Li3VO4 (Pmn21): calculated and measured properties

Band gap. Calculations give 7.00 eV with GW (G0W0 from r²SCAN), 3.84 eV with BLYP, 3.93 eV with DFT (PBE), 7.69 eV with evGW0, 6.99 eV with G0W0 from r²SCAN, 3.99 eV with DFT-LDA, 4.45 eV with r2SCAN meta-GGA, 4.84 eV with TASK, 6.03 eV with GLLB-SC, 7.52 eV with QSGW with the vertex, 4.01 eV with DFT (PBEsol), 8.23 eV with DD-RSH-CAM, 7.56 eV with DD-r²SCANH and 5.74 eV with HSE06 hybrid DFT. Experiment gives 3.87 eV (optical gap, single crystal, UV-visible transmission edge).

Volume. Calculations give 10.95 Å³/atom with PET-OMat-S (machine-learned potential), 10.47 Å³/atom with r2SCAN meta-GGA, 10.24 Å³/atom with HSEsol, 10.47 Å³/atom with PET-OMat-S+D3(BJ) (machine-learned potential), 10.52 Å³/atom with HSE06 hybrid DFT, 11.12 Å³/atom with SevenNet-0 (machine-learned potential), 10.86 Å³/atom with DFT (PBE), 10.1 Å³/atom with DFT-LDA, 10.47 Å³/atom with r²SCAN+U, 10.48 Å³/atom with PET-OMAD-S (machine-learned potential), 10.25 Å³/atom with r²SCAN+D3, 11.16 Å³/atom with MACE-MPA-0 (machine-learned potential), 10.96 Å³/atom with PBE+U and 10.5 Å³/atom with DFT (PBEsol). Measurements give 10.65 Å³/atom (diffraction).

Static dielectric constant. Calculations give 6.975 with DFT (PBE), 6.6 with DFT (PBEsol) and 6.508 with r2SCAN meta-GGA. In the lab it is 6.65 (powder, microwave dielectric measurement).

Highest zone-center phonon (calculated without LO-TO splitting). Calculations give 843.6 cm⁻¹ with DFT (PBEsol), 821.1 cm⁻¹ with DFT (PBE) and 852 cm⁻¹ with r2SCAN meta-GGA. Measurements give 884 cm⁻¹ (powder, infrared absorption).